{"compound": "C14 TiCr2", "space_group": "P6_3/mmc, No. 194", "system": "-1% biaxial strain in the (0001) plane", "method": "DFT-PBEsol", "volume [Å³/atom]": 12.9, "lab value": "unstrained TiCr2 (P63/mmc): volume 14.05 Å³/atom (diffraction)"}
{"compound": "Cr3 Cu2 S8 V1", "space_group": "R-3m, No. 166", "method": "SevenNet-0 (machine-learned potential)", "volume [Å³/atom]": 17.1}
{"compound": "Cu1 Li1 O4 Sr2", "space_group": "P4/mmm, No. 123", "method": "DFT-r2SCAN", "volume [Å³/atom]": 13.2}
{"compound": "Ge2 Si3 Sn3", "space_group": "P3m1, No. 156", "method": "MACE-MPA-0 (machine-learned potential)", "volume [Å³/atom]": 26.3}
{"compound": "Ca2 N3 P1 Sn1 Ti1", "space_group": "Pm, No. 6", "system": "-2.4% biaxial strain in the (001) plane", "method": "PET-OMAD-S (machine-learned potential)", "volume [Å³/atom]": 14.2}
{"compound": "ZrTi5C4", "space_group": "P3m1", "method": "DFT-r2SCAN", "volume [Å³/atom]": 12.9}
{"compound": "Ag1 Au1 Ti2", "space_group": "Pmma, No. 51", "method": "DFT-r2SCAN", "volume [Å³/atom]": 16.8}
{"compound": "C29H23OP", "space_group": "Cc, No. 9", "system": "at 1 GPa", "method": "PET-OMAD-S+D3(BJ) (machine-learned potential)", "volume [Å³/atom]": 9.0, "lab value": "C29H23OP (Cc) at ambient pressure: volume 10.57 Å³/atom (273 K, diffraction)"}
{"compound": "Al3 As5 Ga4 P2", "space_group": "R3m, No. 160", "method": "PET-OMAD-S (machine-learned potential)", "volume [Å³/atom]": 22.1}
{"compound": "Cl4 Cs2 O2 U1", "space_group": "C2/m, No. 12", "system": "+1.5% biaxial strain in the (001) plane", "method": "DFT-PBEsol", "volume [Å³/atom]": 29.1, "lab value": "unstrained Cl4 Cs2 O2 U1 (C2/m): volume 28.39 Å³/atom (20 K, diffraction)"}
{"compound": "N5 V1 Zr4", "space_group": "R-3m, No. 166", "method": "BEEF-vdW", "volume [Å³/atom]": 11.5}
{"compound": "AgZnNbO4", "space_group": "I-4", "system": "+0.75% biaxial strain in the (001) plane", "method": "DFT-r2SCAN", "volume [Å³/atom]": 16.5}
{"compound": "Co3 Pu1", "space_group": "R-3m, No. 166", "system": "+1% biaxial strain in the (0001) plane", "method": "PET-OMat-S (machine-learned potential)", "volume [Å³/atom]": 13.9}
{"compound": "Ga1 O6 Y3", "space_group": "Cmc2_1, No. 36", "system": "+0.8% uniaxial strain along [100]", "method": "DFT-r2SCAN", "volume [Å³/atom]": 13.3}
{"compound": "Cd4 S4 Te1 Zn1", "space_group": "Imm2, No. 44", "method": "WC", "volume [Å³/atom]": 25.5}
{"compound": "Br1 C1 N1", "space_group": "P4/nmm, No. 129", "system": "at 1 GPa", "method": "PET-OMAD-S+D3(BJ) (machine-learned potential)", "volume [Å³/atom]": 19.3}
{"compound": "Mn6BSi2", "space_group": "P-62m", "system": "spins ferromagnetic", "method": "rMS-RPBEl", "volume [Å³/atom]": 11.7}
{"compound": "Nb", "method": "HISS+SOC", "volume [Å³/atom]": 17.9, "lab value": "volume 18.56 Å³/atom (diffraction)"}
{"compound": "Co1 In2", "space_group": "Fddd, No. 70", "system": "at 5 GPa", "method": "PET-OMat-S (machine-learned potential)", "volume [Å³/atom]": 17.7, "lab value": "Co1 In2 (Fddd) at ambient pressure: volume 18.46 Å³/atom (diffraction)"}
{"compound": "BiTlF6", "space_group": "Fm-3m", "system": "-1.2% uniaxial strain along [001]", "method": "DFT-HSE06", "volume [Å³/atom]": 21.3}
{"compound": "Co1 Fe1 Mn2", "space_group": "Amm2, No. 38", "system": "+1% biaxial strain in the (001) plane", "method": "DFT-r2SCAN", "volume [Å³/atom]": 10.3}
{"compound": "Au1 Cl1 I2 Rb4", "space_group": "Cmmm, No. 65", "method": "PET-OMat-S (machine-learned potential)", "volume [Å³/atom]": 47.7}
{"compound": "As1 Ni1 Ta2", "space_group": "P2_1/m, No. 11", "system": "-1% biaxial strain in the (100) plane", "method": "DFT-PBEsol", "volume [Å³/atom]": 14.9}
{"compound": "Co6 Nb4 Ta3", "space_group": "R-3m, No. 166", "system": "-0.75% biaxial strain in the (0001) plane", "method": "MACE-MPA-0 (machine-learned potential)", "volume [Å³/atom]": 14.3}
{"compound": "RhPdAs", "space_group": "P-62m", "system": "+2% uniaxial strain along [0001]", "method": "DFT-PBEsol", "volume [Å³/atom]": 14.7}
{"compound": "Mo5 Nb3", "space_group": "P4/mmm, No. 123", "method": "DFT-HSE06", "volume [Å³/atom]": 16.2}
{"compound": "Mg1 Mn1 Si1", "space_group": "P4/nmm, No. 129", "system": "+1.2% uniaxial strain along [001]", "method": "rVV10", "volume [Å³/atom]": 15.7}
{"compound": "Ge2 Hf1 Si2 Ti3", "space_group": "Pm, No. 6", "method": "PET-MAD-S 1.6 (machine-learned potential)", "volume [Å³/atom]": 16.0}
{"compound": "Ni1 Sn1", "space_group": "Pm-3m, No. 221", "method": "CHGNet 0.3.0 (machine-learned potential)", "volume [Å³/atom]": 16.4, "lab value": "Ni1 Sn1 (P63/mmc): volume 18.18 Å³/atom (diffraction)"}
{"compound": "Ca1 O3 Zn2", "space_group": "Immm, No. 71", "system": "at 5 GPa", "method": "rigid-ion Morse (force field)", "volume [Å³/atom]": 10.7}
{"compound": "Al3 As3 In1 Sb1", "space_group": "Pmm2, No. 25", "method": "DFT-PBEsol", "volume [Å³/atom]": 25.7}
{"compound": "Cd1 Ga3", "space_group": "Cmmm, No. 65", "method": "SevenNet-0 (machine-learned potential)", "volume [Å³/atom]": 20.3}